First-principles data

- ordered Hf₀.₂₅Zr₀.₇₅S₂ (No. 38): MACE-MPA-0+D3(BJ) (machine-learned potential) (remark: without LO-TO splitting) top zone-centre optical mode 339 1/cm
- alpha-Ti (P63/mmc): PET-OMAD-S (machine-learned potential) (remark: without LO-TO splitting) top zone-centre optical mode 228 1/cm
- alpha-scandium, +0.75% biaxial strain parallel to (101̄0): MACE-MPA-0 (machine-learned potential) (remark: without LO-TO splitting) top zone-centre optical mode 219 1/cm; vs experiment: unstrained Sc (P63/mmc): highest zone-centre phonon 230.5 cm⁻¹ (inelastic neutron scattering)
- InAl2As2Sb (Imm2), on the lattice of GaAl2As2Sb: MACE-MPA-0+D3(BJ) (machine-learned potential) (remark: without LO-TO splitting) top zone-centre optical mode 383 1/cm
- Pb₂ZrHfO₆ (No. 25): SevenNet-l3i5 (machine-learned potential) (remark: without LO-TO splitting) top zone-centre optical mode 690 1/cm
- trigonal tellurium (No. 152), +2.4% axial strain in the [11̄00] direction: PBE (remark: without LO-TO splitting) top zone-centre optical mode 132 1/cm; vs experiment: unstrained Te (P3221): highest zone-centre phonon 141 cm⁻¹ (Raman at room temperature)
- FeRu (No. 123): r2SCAN+rVV10 (remark: doubtful; without LO-TO splitting) top zone-centre optical mode 156 1/cm
- ordered Ta₀.₅Nb₀.₅C (No. 187): PBE (remark: without LO-TO splitting) top zone-centre optical mode 678 1/cm
- diamond cubic silicon: PBE (remark: without LO-TO splitting) top zone-centre optical mode 500 1/cm; vs experiment: highest zone-centre phonon 521 cm⁻¹ (at room temperature, by Raman spectroscopy)
- LiAu₂CuSe₂ (No. 187): PET-OMAD-S (machine-learned potential) (remark: without LO-TO splitting) top zone-centre optical mode 295 1/cm
- HgZnSTe (P3m1): Stillinger-Weber (force field) (remark: without LO-TO splitting) top zone-centre optical mode 400 1/cm
- ordered Hg₀.₅Zn₀.₅S (No. 186), uniaxially strained by +2.4% along [112̄0], zero transverse strain: MACE-MPA-0+D3(BJ) (machine-learned potential) (remark: without LO-TO splitting) top zone-centre optical mode 316 1/cm
- RePdAgIn (No. 216), P = 4 GPa: PET-OMat-S (machine-learned potential) (remark: without LO-TO splitting) top zone-centre optical mode 163 1/cm
- Ga3Al2PAs4 (R3m): PBE (remark: without LO-TO splitting) top zone-centre optical mode 368 1/cm
- AlBN₂ (No. 115): PET-MAD-S 1.6+D3(BJ) (machine-learned potential) (remark: without LO-TO splitting) top zone-centre optical mode 969 1/cm
- Fe₂PtPd₃Ni₆ (No. 25): EAM (force field) (remark: without LO-TO splitting) top zone-centre optical mode 274 1/cm
- Zn₆SnSe₇ (No. 139): PET-OMat-S (machine-learned potential) (remark: without LO-TO splitting) top zone-centre optical mode 173 1/cm
- Sr2ZrHfO6 (I4/m): PBE (remark: without LO-TO splitting) top zone-centre optical mode 790 1/cm
- antifluorite potassium selenide, +3% (001) biaxial strain, out-of-plane dimension fixed: PBEsol (remark: without LO-TO splitting) top zone-centre optical mode 115 1/cm
- β-Si3N4 (P63/m), at 8 GPa: PET-MAD-S 1.6 (machine-learned potential) (remark: without LO-TO splitting) top zone-centre optical mode 1088 1/cm; vs experiment: Si3N4 (P63/m) at ambient pressure: highest zone-centre phonon 1047 cm⁻¹ (Raman)
- SnSi₂Ge₃ (No. 156), -1% axial strain in the [0001] direction: LDA (remark: without LO-TO splitting) top zone-centre optical mode 397 1/cm
- Li₄MoCo₃P₄ (No. 38): MACE-MPA-0 (machine-learned potential) (remark: without LO-TO splitting) top zone-centre optical mode 405 1/cm
- HfWTi₂O₈ (No. 25): PET-MAD-S 1.6 (machine-learned potential) (remark: without LO-TO splitting) top zone-centre optical mode 936 1/cm
- SrGaGeH (No. 156), -1% biaxial strain parallel to (101̄0): r2SCAN (remark: without LO-TO splitting) top zone-centre optical mode 1206 1/cm
- Ga₂AlAs₃ (No. 156): PBE (remark: without LO-TO splitting) top zone-centre optical mode 354 1/cm
- Ba2AlTaO6 (Fm-3m): PBE (remark: without LO-TO splitting) top zone-centre optical mode 743 1/cm
- AuCuSnBi (P3m1): PET-OMat-S (machine-learned potential) (remark: without LO-TO splitting) top zone-centre optical mode 187 1/cm
- ordered Hf₀.₅Ti₀.₅O₂ (No. 65), at the lattice parameters of GeTiO₄: PBE (remark: without LO-TO splitting) top zone-centre optical mode 933 1/cm
- ordered Si₀.₅Ge₀.₅ (No. 225), at the lattice parameters of SiSn: PBE (remark: without LO-TO splitting) top zone-centre optical mode 56 1/cm; vs experiment: Si0.5Ge0.5 (diamond-type random alloy, Fd-3m): highest zone-centre phonon 490 cm⁻¹ (film, 300 K, Raman scattering)
- TaVN₂ (No. 187): r2SCAN (remark: without LO-TO splitting) top zone-centre optical mode 653 1/cm
- Ba2SbI (P4/mmm), +0.8% biaxial strain in the (001) plane: revPBE+D3(BJ) (remark: without LO-TO splitting) top zone-centre optical mode 119 1/cm
- WMoS₂Se₂, 2D slab, +3.2% in-plane biaxial strain: GFN1-xTB (tight binding) (remark: without LO-TO splitting) top zone-centre optical mode 385 1/cm